DFT results

As measured, CdAl2S4 (I-4) has a = 5.564, c = 10.32 Å (defect chalcopyrite, 298 K). We ran GGA-PBEsol on defect chalcopyrite CdAl2S4 (space group I-4) and found that its lattice constant a is 5.522 Å and its lattice constant c is 10.14 Å. When the (100) facet of t-zirconium(IV) oxide (3.6 Å film) is calculated with GGA-PBE, the ionization potential is 6.23 eV. We ran GGA-PBE on Sn2PbCdZnSe5 (space group No. 8) (remark: doubtful: the cell and its end members may not have kept one structure) and found that its energy of mixing from Pb3CdZnSe5 and Sn3CdZnSe5 in the Cm structure is -0.064 meV/atom. When PtNi2 (space group No. 71) is calculated with r²SCAN, the net moment is 0.67 μB per atom. Measurements on bulk MgSe (zinc blende, F-43m) find a band gap of 4.05 eV (300 K). When the (110) facet of zinc blende magnesium selenide (10.5 Å film) is calculated with HSE06@PBE, the computed band gap is 3.66 eV. We ran HSE06@PBE on NaKCl2 (space group R-3m) and found that its computed band gap is 6.23 eV. We ran GGA-PBEsol on a neutral Ta antisite on the Be site (14-fold site) in Be12Ta (space group No. 12) (26-atom cell) and found that its density of states within about 0.4 eV of the Fermi level is 0.194 states/eV per atom. When the neutral O self-interstitial in SnGeO4 (space group No. 65) (24-atom cell, from the pure elements) is calculated with GGA-PBE, the defect formation energy is 2.08 eV. When Mo3IrO8 (space group No. 10) is calculated with r²SCAN, the density is 7.484 g/cm³, the mean distance to the nearest neighbour is 1.983 Å, the lattice constant a is 4.601 Å, the lattice constant b is 3.184 Å, the lattice constant c is 9.210 Å and the β of the conventional cell is 90.34 °. When GaSb (F-43m) is measured, a = 6.096 Å (zincblende, 298 K) and the density is 5.61 g/cm³ (300 K). We ran GGA-PBE on zinc blende gallium(III) antimonide (space group No. 216) and found that its lattice constant a is 6.215 Å, its density is 5.298 g/cm³, its mean distance to the nearest neighbour is 2.691 Å and its shortest distance between two atoms is 2.691 Å. We ran HSE06@PBE on Ga2AlAs3 (space group No. 44) and found that its computed smallest direct gap is 1.317 eV. When Mn incorporated on the Re sublattice in ThReB4 (space group No. 65) (1 in 4) is calculated with GGA-PBEsol, the density of states within about 0.4 eV of the Fermi level is 0.335 states/eV per atom. When an atomically thin sheet of Sb4SSe3Te2 (space group No. 8) (2 layers) is calculated with r2SCAN+D3(BJ), the mean distance to the nearest neighbour is 2.838 Å, the height between the outermost atoms is 16.86 Å and the mean spacing of the layers is 9.866 Å. We ran MACE-MPA-0 (machine-learned potential) on P incorporated on the Ge sublattice in GeC7 (space group No. 215) (1 in 8) and found that its substitution energy is -2.89 eV. We ran LDA (VWN) on Al substituting for Si in NiSi (space group Pmmn) (25% Al) and found that its density of states within about 0.4 eV of the Fermi level is 0.214 states/eV per atom. We ran GGA-PBE on Sb incorporated on the Te sublattice (site 3 of 3) in WMoSeTe3 (space group No. 156) (1 in 12) (remark: doubtful: it includes the strain energy of another functional's geometry) and found that its substitution energy is 1.17 eV. When Pt incorporated on the Ir sublattice in LaIrIn5 (space group No. 123) (1 in 4) is calculated with GGA-PBE (remark: doubtful: it includes the strain energy of another functional's geometry), the substitution energy is -0.70 eV. When Ga3AlN3P (space group No. 156) is calculated with PBE+D3(BJ), the density of states within about 0.4 eV of the Fermi level is 0.064 states/eV per atom. We ran GGA-PBEsol on Be3Y2As4 (space group P-6m2) (remark: doubtful) and found that its density of states within about 0.4 eV of the Fermi level is 0.198 states/eV per atom. When a thin film exposing the (110) face of gallium monoarsenide (GaAs) (about 10 Å thick, with N for the outermost As) is calculated with LDA, the work function is 5.08 eV. When ScGaN2 (space group P3m1) is calculated with MACE-MPA-0 (machine-learned potential), the elastic constant C44 is 34.94 GPa, the Poisson's ratio (Hill average) is 0.321, the longitudinal speed of sound in a polycrystal is 5.988 km/s, the transverse speed of sound in a polycrystal is 3.075 km/s and the elastic Debye temperature is 435.1 K. Experiment gives InAs0.50Sb0.50 (alloy, zinc blende, F-43m) a band gap of 0.11 eV (film, 5 K, magneto-infrared transmission). When the (11-20) facet of In2AsSb (space group No. 156) (9.0 Å film) is calculated with PBEsol+D3(BJ), the computed smallest direct gap is 0.859 eV. When Ti substituting for In in YInN2 (space group P4/mmm) (1 in 8) is calculated with PET-MAD-S 1.6 (machine-learned potential), the substitution energy is -3.77 eV. We ran WC on the (11-20) facet of Ga2AlP3 (space group No. 156) (3.8 Å film) and found that its ionization potential is 5.57 eV. In experiments on Si3N4 (P63/m), the volume is 10.40 Å³/atom (295 K, diffraction). We ran MACE-MPA-0+D3(BJ) (machine-learned potential) on β-trisilicon tetranitride and found that its volume is 10.4 Å³ per atom. When Bi incorporated on the Ge sublattice in ilmenite-type manganese metagermanate (space group No. 148) (1 in 8) is calculated with GGA-PBEsol, the lattice constant a is 5.114 Å, the lattice constant c is 14.21 Å, the mean distance from the doped site to its 6 nearest neighbours is 2.290 Å and the change in volume per atom is 2.547 %. We ran GGA-PBE on the (0001) facet of Ta2NbCo9 (space group No. 164) (18.9 Å film) and found that its work function is 4.89 eV. When a neutral Zn vacancy in CdZnSSe (space group No. 26) (32-atom cell) is calculated with LDA (remark: doubtful: the moment doesn't fit the electron count, so bands are partly filled on this k-mesh), the net spin moment of the cell is 0.530 μB and the largest spin moment on one atom is 0.090 μB. When a neutral C vacancy in YbC6 (space group No. 194) (56-atom cell, C-rich) is calculated with PET-OMat-S (machine-learned potential), the defect formation energy is 1.33 eV. We ran r²SCAN on the (100) facet of Co3Al8 (space group No. 12) (4.0 Å film) (remark: doubtful: it includes the strain energy of another functional's geometry) and found that its surface energy is 1.79 J/m². We ran LDA on Cd6SeS5 (space group P31m) (remark: doubtful: it includes the strain energy of another functional's geometry) and found that its energy of formation is -0.65 eV per atom. When an atomically thin sheet of HfSSe (space group No. 156) (1 layer) is calculated with PBE+D3(BJ), the energy of formation is -1.42 eV per atom.